Calculated properties

compound; space group; case; functional; remark; result; experimental value
sodium phosphorodithioate (Na₃PO₂S₂); Cm, no. 8; -; r2SCAN+rVV10; -; "density ρ 2.27 g/cm3; ΔE vs. competing phases 38 meV atom⁻¹"; -
LiBeN; Pnma, no. 62; -; r2SCAN+rVV10; -; volume per atom 9 A^3/atom; LiBeN (P21/c): volume = 8.58 Å³/atom (diffraction)
K₅Ti₃O₆F₅; P2₁, no. 4; -; r2SCAN+rVV10; without LO-TO splitting; highest phonon wavenumber at q = 0 (without LO–TO splitting) 899 cm-1; -
Na2SrCdSb2; Pmn21; -; r²SCAN; -; volume per atom 29 A^3/atom; -
zirconium silicon sulfide (ZrSiS); P4/nmm, no. 129; -; r2SCAN+rVV10; -; calculated band gap 0.0 eV; band gap = 0 eV (tetragonal layered, metallic, no gap)
Sr₂Ru₂Ge; Immm, no. 71; -; r²SCAN; -; "fraction of incident solar radiation absorbed by a flat surface 45 %; −Re(ε)/Im(ε) at a wavelength of 633 nm 0.22; reflectance (633 nm) 56 %; visible light transmittance of a film 10 nm thick 37 %; ΔR between polarizations at 633 nm 29 points; ⟨ε_2^inter⟩ (λ = 800–2500 nm) 26.3"; -
orthorhombic perovskite yttrium orthoscandate; -; -; r²SCAN; -; "density ρ 4.93 g/cm3; ΔE vs. competing phases 15 meV atom⁻¹; E_coh 7.19 eV atom⁻¹"; density = 4.931 g/cm³ (perovskite, from unit-cell volume)
LiCaSb; Pnma; -; a calculation of effective masses (r2SCAN on HSE06+D3's structure, without spin-orbit coupling); -; "smallest principal effective mass of holes 0.14 m_0; effective hole mass m_h* along the direction of largest mass 0.61 m_0; energy separation to the next band at the valence band maximum 0.24 eV; closest approach in energy of the next band to the lowest conduction band in the vicinity of the CBM 0.00 eV; minimum VB1–VB2 splitting over states near the VBM 0.17 eV; larger of the average electron and hole effective masses in r2SCAN 0.47 m_0"; -
Tc₄O₁₁F₆; P-1, no. 2; -; r2SCAN+rVV10; -; calculated E_P at the smallest direct gap 0.03 eV; -
BaSr₂Cu₆Al₃; P-3m1, no. 164; wavelength: 555, thickness: 10; PBEsol, from the optical spectrum; -; ω_p,intra 5.23 eV; -
ThTe2BrCl; P-1; -; r2SCAN+D4; -; "density ρ 5.75 g/cm3; ΔE vs. competing phases 22 meV atom⁻¹"; -
SrZnAl; Pnma, no. 62; -; r²SCAN; -; volume per atom 24 A^3/atom; -
Rb2Li4Zn2Te7; C2/m; -; r2SCAN+rVV10; -; net spin moment 0.0 μB per atom; -
Ta2BSe2; P-3m1; -; r2SCAN+rVV10; -; net spin moment 0.0 μB per atom; -
K₂Pd(OH)₆; R-3, no. 148; -; HSE; -; calculated smallest direct band-gap energy E_g,dir 3.77 eV; -
Ba₂La₃P₃H₄; I4/mmm, no. 139; -; an independent-particle absorption spectrum (r2SCAN, shifted to G0W0's gap); -; "polarization-dependent absorption edge shift 0.74 eV; theoretical maximum solar cell efficiency for a film 500 nm thick 5.5 %; linear absorption coefficient at a wavelength of 1064 nm 8.26 per μm; double refraction for 1064 nm light 0.036; refractive index at 1064 nm 3.44; calculated offset of the absorption edge above E_g 0.21 eV"; -
Li₄FeAs₂; Pma2, no. 28; -; HSE; -; "calculated smallest direct band-gap energy E_g,dir 1.62 eV; density ρ 3.57 g/cm3"; -
TiNbGaC; P6₃mc, no. 186; -; r²SCAN; -; volume per atom 14 A^3/atom; -
NaCuZnTe2; I-4m2; -; HSE; -; calculated smallest direct band-gap energy E_g,dir 1.55 eV; -
LuYMg₂Hg₄; P4/mmm, no. 123; -; phonons alone in r2SCAN, at 300 K; -; electron λ_mfp (300 K, r2SCAN) 13.7 nm; -
lithium rubidium molybdate (RbLiMoO₄); Pc, no. 7; -; r²SCAN; -; volume per atom 19 A^3/atom; -
La₃YSb₂; P-4m2, no. 115; -; r²SCAN; -; "phonon-limited resistivity at 300 K along the most conductive direction (r2SCAN) 97.68 μΩ-cm; resistivity anisotropy ρ_max/ρ_min (r2SCAN) 3.06; r2SCAN electron-phonon resistivity at 77 K in the Ziman approximation 26.79 μΩ-cm; r2SCAN phonon-limited TCR at 300 K 0.343 % per K; τ_Drude (300 K, r2SCAN) 6.4 fs; ħω_p (r²SCAN) 2.46 eV"; -
Sn₄O(PO₄)₂; I4₁/a, no. 88; -; r2SCAN+rVV10; -; formation energy from the elements -1.8 eV atom⁻¹; -
HfReBeB; Amm2, no. 38; -; r²SCAN; -; volume per atom 12 A^3/atom; -
Be₂VO₃F₃; C2, no. 5; -; r²SCAN; -; formation energy from the elements -3.0 eV atom⁻¹; -
RbNaO; P4/nmm, no. 129; -; r²SCAN; -; "density ρ 3.88 g/cm3; ΔE vs. competing phases -6 meV atom⁻¹; E_coh 2.77 eV atom⁻¹"; -
PdTa₂Se₆; C2/m, no. 12; -; GGA-PBEsol; -; "density ρ 7.93 g/cm3; electronic DOS g(E_F) 0.20 per eV per atom"; -
La₂GeI₂; R-3m, no. 166; -; r2SCAN+D4; -; "density ρ 5.26 g/cm3; ΔE vs. competing phases -20 meV atom⁻¹"; -
Hf₃Zr₄Zn; P-6m2, no. 187; -; r²SCAN; -; formation energy from the elements 0.0 eV atom⁻¹; -
La₅Cu₄P₄O₄Cl₂; I4/mmm, no. 139; -; r²SCAN; -; net spin moment 0.0 μB per atom; -
Nb₂In₇C; R-3m, no. 166; wavelength: 633, thickness: 10; GGA-PBEsol; -; "minimum plasma energy over polarizations 3.40 eV; ω_p,mid/ω_p,max (principal values) 1; reflectance (633 nm) 79 %; −Re(ε)/Im(ε) at a wavelength of 633 nm 0.95; CIELAB L* 91; color coordinate a* 1"; -
KSmTe₂; R-3m, no. 166; -; self-consistent phonons (a learned potential corrected by PBEsol, on DFT's structure as the potential relaxed it when warm); -; "F_vib(300 K) from SCPH with a PBEsol-corrected MLIP -63.9 meV atom⁻¹; SCPH volume V at T = 300 K using an interatomic potential corrected to PBEsol 35.95 A^3/atom; degree of anharmonicity σ at 300 K from SCPH, as relaxed with a machine-learning potential corrected to PBEsol 0.26"; -